r2SCAN meta-GGA predicts that orthorhombic GdU<sub>2</sub>O<sub>5</sub>F (Imm2) has a density of 9.85 g/cm³ and a cohesive energy of 7.14 eV/atom.
DFT (PBE) predicts that ScHf2O6 (P42/mnm) has a density of 7.12 g/cm³, an energy above competing phases of 151 meV/atom, a cohesive energy of 7.11 eV/atom and a states at Fermi level of 0.61 per eV per atom.
r2SCAN+U gives tetragonal K<sub>2</sub>VBr<sub>4</sub>F<sub>2</sub> (I4/mmm) a density of 3.30 g/cm³ and an energy above competing phases of 16 meV/atom.
r2SCAN meta-GGA gives monoclinic TaWNi<sub>3</sub>Ir<sub>3</sub> (Pm) a theoretical band gap of 0.00 eV.
r2SCAN meta-GGA predicts that SrPdGe (P213) has a magnetic moment of 0.00 μB per atom.
r2SCAN meta-GGA gives Li5Zn4Pb (I41/a) a volume of 15.6 Å³ per atom.
DFT (PBEsol) gives monoclinic Bi<sub>5</sub>Re<sub>2</sub>O<sub>12</sub> (C2/m) a formation energy of -1.37 eV per atom.
r2SCAN meta-GGA gives monoclinic LaYSnI<sub>2</sub> (P2/m) a formation energy of -1.37 eV per atom.
r2SCAN meta-GGA gives MnBe3 (P4/mmm) a bulk modulus of 123 GPa.
r2SCAN+U fit to orders, Monte Carlo gives LiFeO2 (I-42d) (transition: Néel) a Néel temperature by the fit to orders of 693 K. Measurements on LiFeO2 (β (Q_II), tetragonal) find a Néel temperature of 42 K.
r2SCAN+rVV10 predicts that perovskite-type rubidium niobate (Amm2) has a bulk modulus of 109 GPa.
r2SCAN meta-GGA gives cubic K<sub>2</sub>AgCoF<sub>6</sub> (Fm-3m) a magnetic moment of 0.00 μB per atom.
r2SCAN meta-GGA gives monoclinic V<sub>4</sub>Cr<sub>2</sub>C<sub>3</sub>H<sub>3</sub> (C2/m) a volume of 8.2 Å³ per atom.
r2SCAN meta-GGA gives hexagonal Tm<sub>3</sub>Lu<sub>3</sub>PtBi<sub>2</sub> (P-62m) a shear modulus of 37.3 GPa and a Young's modulus of 95 GPa.
DFT (PBE) predicts that tetragonal Re<sub>3</sub>P (I-42m) has a theoretical band gap of 0.00 eV.
HSE06 hybrid DFT predicts that scacchite (manganous chloride) has a narrowing of the HSE06 gap on aligning the spins of 0.60 eV and a HSE06 gap with parallel spins of 4.54 eV.
DFT (PBE) predicts that tetragonal tin difluoride (P4<sub>1</sub>2<sub>1</sub>2) has a formation energy of -2.26 eV per atom. Experiment gives SnF2 (monoclinic, C2/c) a formation enthalpy of -649 kJ/mol.
r2SCAN+rVV10 predicts that trigonal TlFe<sub>3</sub>S<sub>3</sub> (P-3) has a largest atomic moment of 3.06 μB, a magnetisation of 0.00 T and a lead of parallel spins over the best other order of -186 meV per magnetic atom.
r2SCAN meta-GGA predicts that trigonal LaSbSiO<sub>6</sub> (P312) has a volume of 12.6 Å³ per atom.
r2SCAN+U+rVV10 gives triclinic Na<sub>2</sub>Ni(SeO<sub>4</sub>)<sub>2</sub>·2H<sub>2</sub>O (P-1) a formation energy of -1.25 eV per atom.
r2SCAN+rVV10 predicts that cubic cesium hexaiodotitanate has a hole mass in the heaviest direction of 1.09 mₑ, a density-of-states mass of the holes of 4.15 mₑ, a holes' distance to the next band at their edge of 0.00 eV and a holes' least distance to the next band, among the states near their edge of 0.00 eV.
PBEsol, harmonic gives tetragonal BaMg<sub>5</sub>Sb<sub>4</sub> (I-4m2) (element: Ba) a lowest optical phonon at Γ (negative if imaginary) by PBEsol of 25 cm⁻¹, a highest phonon at Γ without the LO shift by PBEsol of 284 cm⁻¹, a lowest phonon among the waves that double the cell (negative if imaginary) by PBEsol of 14 cm⁻¹, a most imaginary phonon (negative, or 0 if there is none) by PBEsol of 0 cm⁻¹, a top of the phonon spectrum by PBEsol of 306 cm⁻¹ and a mean phonon frequency by PBEsol of 148 cm⁻¹.
r2SCAN meta-GGA predicts that AlSI (P2/c) has a density of 2.87 g/cm³, an energy above competing phases of 30 meV/atom and a cohesive energy of 3.63 eV/atom.
r2SCAN+D4 predicts that rhombohedral silver bismuth sulphide (R-3m) has a volume of 21.9 Å³ per atom. Experimentally, AgBiS2 (P-3m1) has a volume of 22.79 Å³/atom (diffraction).
DFT-LDA gives monoclinic Co<sub>2</sub>IrGa<sub>2</sub> (P2/m) (remark: the magnetic order is undecided) a largest atomic moment of 1.46 μB, a magnetisation of 0.00 T, a size of the spin polarisation at Fermi level of 0.0 % and a lead of parallel spins over the best other order of -2 meV per magnetic atom.
r2SCAN+rVV10 predicts that tetragonal Cs<sub>3</sub>Ru<sub>4</sub>P<sub>4</sub> (P4mm) (without spin polarization) has a volume of 25.7 Å³ per atom.
r2SCAN meta-GGA predicts that cubic aluminium trifluoride (P4<sub>1</sub>32) has a formation energy of -3.73 eV per atom. Measurements on AlF3 (R-3c) find a formation enthalpy of -1510.4 kJ/mol (single crystal, 298.15 K, fluorine combustion calorimetry).
HSE06 hybrid DFT gives trigonal ordered GaAs<sub>0.5</sub>P<sub>0.5</sub> (P3m1) a formation energy of -0.47 eV per atom.
r2SCAN meta-GGA gives BaMg3SiN4 (P-1) a formation energy of -1.07 eV per atom.
r2SCAN+rVV10 gives cotunnite-type europous chloride a volume of 24.5 Å³ per atom.
r2SCAN+rVV10 gives monoclinic arsenious oxide (Cc) a density of 4.14 g/cm³, an energy above competing phases of 8 meV/atom and a cohesive energy of 4.22 eV/atom. As measured, As2O3 (amorphous) has a density of 3.7 g/cm³. As measured, As2O3 (phase not stated) has a cohesive energy of 4.16 eV per atom (heats of formation).
HSE06 hybrid DFT gives K3InBr4 (Pm-3m) a theoretical least direct gap of 2.51 eV.